## RuCo3GeSi3 [R3]
GGA-PBE results
mean density of states in a window of roughly ±0.2 eV centred on E$_{F}$: 0.565 states/eV per atom
spin polarisation near the Fermi level: -53.47 %
maximum local spin moment: 0.310 μ_B

## tetragonal CaBSiN [P4/nmm]
vdW-DF-cx results
mean density of states in a window of roughly ±0.2 eV centred on E$_{F}$: 0.192 states/eV per atom

## C15 TaCo$_{2}$ [Fd$\bar{3}$m]
DFT-LDA results
remark: doubtful: the average over energy may be far from the value at the Fermi level itself, and can even change the other way
mean density of states in a window of roughly ±0.2 eV centred on E$_{F}$: 1.587 states/eV per atom
spin polarisation near the Fermi level: -6.59 %

## cubic ScTi$_{3}$N$_{4}$ [Pm$\bar{3}$m]
revTPSS results
mean density of states in a window of roughly ±0.2 eV centred on E$_{F}$: 0.379 states/eV per atom

## hexagonal Co$_{5}$Pd$_{3}$ [P$\bar{6}$m2], uniaxial strain ∥ [0001]: +1%, transverse dimensions constant
GGA-PBE results
mean density of states in a window of roughly ±0.2 eV centred on E$_{F}$: 1.094 states/eV per atom
spin polarisation near the Fermi level: -57.49 %
maximum local spin moment: 1.859 μ_B
strain energy: 1.234 meV per atom
uniaxial tensile stress (negative in compression): 3.105 GPa

## monoclinic NiCoB$_{2}$ [P2$_{1}$/m], -1.5% uniaxial deformation along [100]
vdW-DF results
mean density of states in a window of roughly ±0.2 eV centred on E$_{F}$: 0.480 states/eV per atom

## tetragonal LaTiAl$_{2}$O$_{6}$ [P4/mmm]
optB88-vdW results
mean density of states in a window of roughly ±0.2 eV centred on E$_{F}$: 0.194 states/eV per atom
spin polarisation near the Fermi level: 99.99 %
maximum local spin moment: 1.063 μ_B

## hexagonal Mn$_{2}$SbPb [P$\bar{6}$m2], +2% (0001) biaxial strain
GGA-PBE results
mean density of states in a window of roughly ±0.2 eV centred on E$_{F}$: 0.546 states/eV per atom
average Fermi velocity: 4.868 10⁵ m/s
spin polarisation near the Fermi level: -4.65 %
maximum local spin moment: 3.375 μ_B
strain energy: 5.075 meV per atom
mean biaxial stress (tension positive): 2.030 GPa

## half-Heusler MgCuSn
GGA-PBE results
mean density of states in a window of roughly ±0.2 eV centred on E$_{F}$: 0.340 states/eV per atom
average Fermi velocity: 9.965 10⁵ m/s

## orthorhombic WMoN$_{2}$ [Pmc2$_{1}$], +3% (100) biaxial strain
GGA-PBEsol results
mean density of states in a window of roughly ±0.2 eV centred on E$_{F}$: 0.491 states/eV per atom
strain energy: 40.62 meV per atom
mean biaxial stress (tension positive): 20.95 GPa

## orthorhombic NbAl [Cmmm]
r2SCAN meta-GGA results
mean density of states in a window of roughly ±0.2 eV centred on E$_{F}$: 0.429 states/eV per atom
average Fermi velocity: 5.607 10⁵ m/s
polycrystalline shear modulus in the Voigt-Reuss-Hill approximation: 74.01 GPa
E$_{VRH}$: 191.3 GPa
VRH Poisson's ratio: 0.292
longitudinal wave velocity of the polycrystalline aggregate: 6.530 km/s

## WC-type niobium(III) nitride [P$\bar{6}$m2], +1.5% (0001) biaxial strain
GGA-PBEsol results
mean density of states in a window of roughly ±0.2 eV centred on E$_{F}$: 0.131 states/eV per atom
strain energy: 10.93 meV per atom
mean biaxial stress (tension positive): 10.92 GPa

## L12 Pd$_{3}$Fe
SCAN results
mean density of states in a window of roughly ±0.2 eV centred on E$_{F}$: 0.589 states/eV per atom
average Fermi velocity: 3.768 10⁵ m/s
spin polarisation near the Fermi level: -52.72 %
maximum local spin moment: 3.504 μ_B
observed: ordered moment = 3 μB (for Fe, atomically ordered, neutron diffraction)

## monoclinic Pt$_{2}$IrNiSi$_{4}$ [Pm]
GGA-PBEsol results
mean density of states in a window of roughly ±0.2 eV centred on E$_{F}$: 0.253 states/eV per atom

## hexagonal CoCuAl$_{6}$ [P$\bar{6}$m2], under 2.5 GPa
GGA-PBEsol results
remark: doubtful
mean density of states in a window of roughly ±0.2 eV centred on E$_{F}$: 0.378 states/eV per atom

## MnP-type WP [Pnma], at 6 GPa
GGA-PBE results
mean density of states in a window of roughly ±0.2 eV centred on E$_{F}$: 0.402 states/eV per atom

## Ga3NPAs [P3m1], on the lattice of Al3NPAs
DFT-LDA results
mean density of states in a window of roughly ±0.2 eV centred on E$_{F}$: 0.088 states/eV per atom

## hexagonal ScAuSi [P$\bar{6}$m2]
r2SCAN meta-GGA results
remark: doubtful: the average over energy may be far from the value at the Fermi level itself, and can even change the other way
mean density of states in a window of roughly ±0.2 eV centred on E$_{F}$: 0.274 states/eV per atom

## tetragonal PtZnAl$_{4}$ [I422], +1.6% uniaxial deformation along [001]
DFT-LDA results
mean density of states in a window of roughly ±0.2 eV centred on E$_{F}$: 0.355 states/eV per atom
strain energy: 1.905 meV per atom
uniaxial tensile stress (negative in compression): 2.397 GPa

## trigonal WTiS$_{3}$Te [P3m1]
rev-vdW-DF2 results
mean density of states in a window of roughly ±0.2 eV centred on E$_{F}$: 0.604 states/eV per atom

## cubic VRuSi [F$\bar{4}$3m]
rSCAN results
mean density of states in a window of roughly ±0.2 eV centred on E$_{F}$: 1.424 states/eV per atom
average Fermi velocity: 2.409 10⁵ m/s

## L10-ordered iron palladium, under 10 GPa
AM05 results
mean density of states in a window of roughly ±0.2 eV centred on E$_{F}$: 0.589 states/eV per atom
average Fermi velocity: 4.813 10⁵ m/s
spin polarisation near the Fermi level: -56.51 %
maximum local spin moment: 2.797 μ_B
observed: FePd (P4/mmm) at ambient pressure: ordered moment = 3.01 μB (for Fe, extrapolated from room temperature to 0 K, by neutron diffraction)

## cubic KNaVF$_{6}$ [F$\bar{4}$3m], -1% (001) biaxial strain
rSCAN results
remark: doubtful: the run may have ended in a false, metastable or unconverged electronic or spin state
mean density of states in a window of roughly ±0.2 eV centred on E$_{F}$: 0.601 states/eV per atom
spin polarisation near the Fermi level: 100 %
maximum local spin moment: 0.979 μ_B

## tetragonal La$_{2}$Mn$_{3}$AuSi$_{4}$ [P$\bar{4}$m2]
DFT-LDA results
remark: doubtful
mean density of states in a window of roughly ±0.2 eV centred on E$_{F}$: 0.919 states/eV per atom